DFT results

1. YRh<sub>3</sub>Si<sub>2</sub> (P6/mmm): DFT (PBEsol) ΔE<sub>f</sub> -1.05 eV/atom
2. Mg<sub>2</sub>Sc<sub>2</sub>S<sub>3</sub>Te<sub>2</sub> (P-3m1): vdW-DF3-opt1 (remark: doubtful: it includes the strain energy of another functional's geometry) ΔE<sub>f</sub> -1.32 eV/atom
3. CoCuP (F-43m): LDA+SOC average DOS within approximately ±0.2 eV of the Fermi level 0.795 states/eV per atom
4. MgLi2SiS4 (I-42m): N12 lowest zone-center optical phonon frequency (negative if imaginary) 119.5 cm-1, average high-frequency dielectric constant 4.003, static refractive index n(0) averaged over directions 2.001, n<sub>e</sub> − n<sub>o</sub> -0.030
5. Ta<sub>2</sub>W<sub>3</sub>Ti<sub>2</sub> (R-3m): SCAN ΔE<sub>f</sub> 0.00 eV/atom
6. wurtzite zinc selenide (P6<sub>3</sub>mc), -1.5% uniaxial strain along [11-20]: r2SCANh calculated lowest direct bandgap 2.402 eV; vs experiment: unstrained ZnSe (wurtzite, P63mc): band gap 2.8 eV (300 K, direct)
7. Cd<sub>4</sub>SnSiO<sub>8</sub> (P2/m): HSE06 hybrid DFT ΔE<sub>f</sub> -1.52 eV/atom
8. PbGe<sub>2</sub>SSe<sub>2</sub> (Imm2): DFT (PBEsol) atomic volume 23.4 Å^3/atom
9. AgNi<sub>2</sub>AlTe<sub>4</sub> (I-42m), on the lattice of AgZn2AlTe4: DFT (PBEsol) incompressibility 35 GPa
10. tantalum diselenide (TaSe<sub>2</sub>) (R-3m): r2SCAN+D3(BJ) atomic volume 22.4 Å^3/atom; vs experiment: TaSe2 (P63/mmc): volume 21.58 Å³/atom (diffraction)
11. IrNiCuAl<sub>2</sub> (P3m1), at 3 GPa: PBEsol+DMFT (remark: doubtful: differences from other cells or methods may come from unequal k-meshes, smearings or other settings) largest local d moment surviving at long times in the paramagnet 0.035 μB, largest instantaneous d-electron local moment 0.934 μB
12. MnFePtCo (Imm2), -3.6% uniaxial strain along [100], other dimensions held: HSE06 hybrid DFT (remark: doubtful: it relaxed to a cell whose proportions differ from the given one's by over 8%) net magnetization 0.00 μB/atom
13. Mn<sub>2</sub>Pd<sub>3</sub>Au<sub>3</sub> (Pmmm): r2SCAN meta-GGA net magnetization 1.17 μB/atom
14. Ag4Cd2SiGeSe4Te4 (C2): r2SCAN meta-GGA hole conductivity effective mass (directional harmonic mean) 0.277 m₀
15. C<sub>14</sub>H<sub>4</sub>S<sub>12</sub> (P-1), +1.2% biaxial strain in the (010) plane: r2SCAN+D3(BJ) maximum first-shell bond length around hydrogen 1.084 Å, relative change in the (010) interplanar spacing -0.661 %
16. In<sub>2</sub>Se<sub>5</sub> (Cc), -1% uniaxial strain along [100]: HLE16 hole conductivity effective mass (directional harmonic mean) 1.988 m₀